Simulation summary

We ran MACE-MPA-0 (machine-learned potential) on K₂CoNiF₆ [P4/mmm] (biaxially strained by +1% in the (001) plane) and found that its volume is 14 Å³/atom. When B₄N₃P [P6̄m2] is calculated with PBEsol+D3(BJ), the volume is 10 Å³/atom. When Ba₂TiTaO₆ [P4/mmm] (biaxially strained by -3% in the (001) plane) is calculated with PBE, the volume is 13 Å³/atom. When CSi₅ [P3m1] is calculated with RPBE, the volume is 17 Å³/atom. When K₂NaAlAs₂ [Ibam] is calculated with PBE, the volume is 28 Å³/atom. We ran MACE-MPA-0 (machine-learned potential) on TiNiGeSi [Pm] (biaxially strained by +0.8% in the (001) plane) and found that its volume is 14 Å³/atom. In the lab, LaAlO3 (Pm-3m) shows a volume of 11.08 Å³/atom (diffraction). When LaAlO3 [Imma] is calculated with PBEsol, the volume is 11 Å³/atom. We ran PBEsol on BiSbSTe₂ [Pm] (biaxially strained by +0.75% in the (001) plane) and found that its volume is 31 Å³/atom. When AuCoAs [P6̄2m] (P = 5 GPa) is calculated with SevenNet-0 (machine-learned potential), the volume is 15 Å³/atom. We ran optB86b-vdW on WMoN₂ [Pmc2₁] (biaxially strained by +3% in the (100) plane) and found that its volume is 10 Å³/atom. We ran PBEsol on Sc₄AlN₅ [R3̄m] and found that its volume is 11 Å³/atom. When La₂RuAlO₆ [P4/mmm] is calculated with PBE, the volume is 12 Å³/atom. We ran PBEsol on CdHgSTe [P3m1] (biaxially strained by -0.8% in the (0001) plane) and found that its volume is 29 Å³/atom. As measured, CuInTe2 (I-42d) has a volume of 29.33 Å³/atom (diffraction). When CuInTe2 [R-3m] is calculated with r2SCAN+SOC, the volume is 25 Å³/atom. When MnFeCo₃Pd₃ [R3̄m] is calculated with PBEsol, the volume is 13 Å³/atom. We ran rSCAN on SnCSi₆ [P4̄2m] ([001] axis strained uniaxially by +0.75%) and found that its volume is 19 Å³/atom.